formula	symmetry	case	method	result	experiment
orthorhombic Al2SnO4	Cmcm	-	LDA	conduction-band effective mass 0.55 m0	-
brannerite-type V2ZnO6	C2/m	+2% [001] uniaxial strain, lateral dimensions fixed	HSE12	calculated band gap 4.14 eV	unstrained V2ZnO6 (C2/m): band gap = 2.09 eV (powder, diffuse reflectance)
tetragonal WOS	P4/nmm	-	PBEsol	calculated band gap 0.00 eV	-
monoclinic C6H5N3OS	P21	-	r2SCAN+D3(BJ)	calculated band gap 2.81 eV	-